Calculated properties

With GW (G0W0@PBEsol), we obtain for InTe (P63/mmc) (remark: doubtful: the step to a band edge, which was taken from another method's bands, may not hold here) a theoretical band-gap energy of 0.6 eV. Measurements on InTe (P63/mmc) find a band gap of 2.1 eV (film, 1 layer, scanning tunnelling spectroscopy).

Calculations on Cs4ZrSnI12 (R-3m) (+0.75% biaxial strain in the (11-20) plane) with DFT (PBE) yield a conduction-band effective mass of 0.48 m_0.

With TPSS, we obtain for YLuSi2O7 (C2) (+1.6% uniaxial strain along [001]) a V/N of 13 Å³/atom.

Calculations on Ba2SrTi3O9 (Pm) (+1.2% biaxial strain in the (001) plane) with rigid-ion Morse (force field) (remark: doubtful) yield a V/N of 13 Å³/atom.

Calculations on an ultrathin sheet of TaSe2 (tantalum diselenide) with CHGNet 0.3.0 (machine-learned potential) yield an average two-dimensional elastic modulus E_2D of 33.33 N/m.

Calculations on CeHf3Si4 (Pm) (+1% uniaxial strain along [100], other dimensions held) with DFT (PBEsol) yield a ΔE vs. the undeformed cell of 1.406 meV atom⁻¹ and a uniaxial tensile stress (negative in compression) of 2.556 GPa.

Calculations on β-Si3N4 (P63/m) (-1% biaxial strain in the (0001) plane) with DFT (PBEsol) yield a V/N of 10 Å³/atom. When unstrained Si3N4 (P63/m) is measured, the volume is 10.40 Å³/atom (295 K, diffraction).

With DFT (PBE), we obtain for CoPdAgIn (F-43m) (at 4 GPa) a net magnetization of 0.4 μ_B/atom.

With PBE+SOC, we obtain for TaTi3Si8 (Pmm2) an electronic DOS in a window of about ±0.4 eV centered on the Fermi energy of 0.335 states/eV per atom.

Calculations on K3Co2Cl7 (I4/mmm) with DFT-LDA (remark: doubtful: it includes the strain energy of another functional's geometry) yield an enthalpy of formation of -1.3 eV atom⁻¹.

With SevenNet-l3i5+D3(BJ) (machine-learned potential), we obtain for B2NP (P-6m2) (at 6 GPa) a V/N of 11 Å³/atom.

Calculations on MnS (manganese sulfide) (P6_3/mmc) (at 5 GPa) with DFT (PBE) yield a relative change in volume ΔV/V_0 of -10.29 %.

With DFT (PBEsol), we obtain for a sheet of WTeO6 a density of states at the Fermi level of 0.165 states/eV per atom.

Calculations on Pb3Sn (R3m) with DFT (PBE) yield a lowest optical phonon frequency at Γ (imaginary shown as negative) of 19.28 cm-1.

With r2SCAN+rVV10, we obtain for TiTeSe (P3m1) (on the lattice of PdTeSe) an average Fermi velocity of 2.346 10⁵ m/s.

Calculations on HfGeO4 (hafnium germanate) (P2_1/c) with DFT (PBE) yield a theoretical direct band gap of 2.393 eV.

With SCAN, we obtain for Al2NP (R3m) (remark: doubtful: it includes the strain energy of another functional's geometry) an enthalpy of formation of -0.8 eV atom⁻¹.

Calculations on TiYAl2O6 (R32) with DFT (PBE) (remark: doubtful: it includes the strain energy of another functional's geometry) yield an enthalpy of formation of -2.9 eV atom⁻¹.

With DFT-LDA, we obtain for GeSn2N4 (P21/m) a theoretical band-gap energy of 0.6 eV.

With DFT-LDA, we obtain for Nb3TiO8 (Cmmm) an electronic DOS in a window of about ±0.4 eV centered on the Fermi energy of 0.524 states/eV per atom.

With GW (G0W0@PBE), we obtain for Sn2SeTe (R-3m) (remark: doubtful: the gap is so narrow that the bands may be crossed or inverted) a theoretical direct band gap of 0.152 eV.

Calculations on Mo7CrN8 (Cm) with r2SCAN meta-GGA (remark: doubtful: it includes the strain energy of another functional's geometry) yield an enthalpy of formation of -0.5 eV atom⁻¹.

Calculations on Rh (rhodium) with GFN1-xTB (tight binding) yield a modulus of rigidity (Hill average) of 88.99 GPa, an E_VRH of 231.6 GPa, a C11 of 302.7 GPa, a C12 of 139.5 GPa, a C44 of 94.29 GPa and a ν_H of 0.301. In the lab, Rh (Fm-3m) shows a shear modulus of 150 GPa (fcc), a Young's modulus of 378 GPa, a C11 of 413 GPa (single crystal), a C12 of 194 GPa (fcc, 300 K), a C44 of 184 GPa (fcc, 300 K) and a Poisson's ratio of 0.26 (fcc, 298 K, annealed).

With PBE+D3(BJ), we obtain for trigonal tellurium (P3_121) a compression modulus of 39 GPa. As measured, it has a bulk modulus of 23 GPa (298 K, isothermal).